Simulation summary

## ordered HgS0.125Se0.875 (P3m1)
r2SCAN results
volume: 29.1 Å³ per atom

## Sc2TiZnN (P4/mmm)
r2SCAN results
volume: 15.7 Å³ per atom

## CaSnSeTe (Pmm2)
PBEsol results
volume: 29.0 Å³ per atom

## In3GaTeSeS2 (Pm)
optB88-vdW results
volume: 26.9 Å³ per atom

## Al3As2Sb (P3m1), +2% biaxial strain in the (0001) plane
r2SCAN results
volume: 25.8 Å³ per atom

## intermetallic Y2Zn6Mg (P-3m1)
PET-MAD-S 1.6 (machine-learned potential) results
volume: 18.7 Å³ per atom

## CuGaC4N4 (P-43m)
LDA results
volume: 18.7 Å³ per atom

## Cs3Bi2Br9 (P-3m1)
rev-vdW-DF2 results
volume: 39.1 Å³ per atom
experiment: volume = 38.79 Å³/atom (diffraction)

## scandium copper silicide ScCuSi (P6_3/mmc)
PBEsol results
volume: 15.4 Å³ per atom

## sphalerite-type cadmium selenide, +2% biaxial strain in the (110) plane
HSE06 results
volume: 29.7 Å³ per atom
experiment: unstrained CdSe (P63mc): volume = 28.05 Å³/atom (diffraction)

## niobium molybdenum nitride NbMoN (P4/nmm)
PBEsol results
volume: 12.2 Å³ per atom

## calcium indate (Fd-3m), -3.6% biaxial strain in the (001) plane
r2SCAN+rVV10 results
volume: 13.8 Å³ per atom

## CsO4I (I41/amd)
LDA results
volume: 19.2 Å³ per atom
experiment: CsO4I (Pnma): volume = 21.20 Å³/atom (diffraction)

## gallium aluminum nitride GaAl5N6 (P3m1), -3% uniaxial strain along [0001]
r2SCAN results
volume: 10.4 Å³ per atom

## intermetallic TaNbCo3Ag (R3m)
r2SCAN results
volume: 13.6 Å³ per atom

## 4H-tin disulfide
HSE06+D3(BJ) results
volume: 21.7 Å³ per atom

## Ti2NSb (R3m)
HSE12 results
volume: 14.1 Å³ per atom

## intermetallic Ba2CoGa (R3m)
vdW-DF-cx results
volume: 31.7 Å³ per atom

## copper germanide Cu2Ge (Fm-3m)
r2SCAN results
volume: 14.8 Å³ per atom

## Co2HfSi2 (I4/mmm)
HISS results
volume: 12.8 Å³ per atom

## gallium aluminum antimonide Ga3Al4Sb7 (I-4m2)
PET-MAD-S 1.6+D3(BJ) (machine-learned potential) results
volume: 28.8 Å³ per atom

## Sc2GeTe (R3m)
r2SCAN results
volume: 23.6 Å³ per atom

## Sc4La3BiO12 (P1), -1% biaxial strain in the (001) plane
r2SCAN results
volume: 13.3 Å³ per atom

## intermetallic Pt3Rh (Pm-3m)
HSE06 results
volume: 14.7 Å³ per atom

## ordered Ge0.25Si0.75 (Pmma)
GFN1-xTB (tight binding) results
volume: 22.5 Å³ per atom

## ordered Sn0.25Si0.375Ge0.375 (Cm)
PBEsol results
volume: 24.3 Å³ per atom

## copper(I) dicyanamide (Cmcm), +2% biaxial strain in the (001) plane
vdW-DF3-opt1 results
remark: doubtful: it relaxed to a cell whose proportions differ from the given one's by over 8%
volume: 13.1 Å³ per atom

## AlBa2SbO6 (Fm-3m)
PET-OMAD-S (machine-learned potential) results
volume: 12.6 Å³ per atom

## zinc molybdenum nitride ZnMoN2 (P6_3/mmc), -1.5% biaxial strain in the (10-10) plane
PET-MAD-S 1.6+D3(BJ) (machine-learned potential) results
volume: 9.4 Å³ per atom

## LiRb2TeH (P4/mmm)
LDA results
volume: 27.5 Å³ per atom

## In4SbAs5 (Imm2)
PBEsol results
volume: 29.4 Å³ per atom

## CuPS3 (P4_2/mnm)
HSE06 results
volume: 22.0 Å³ per atom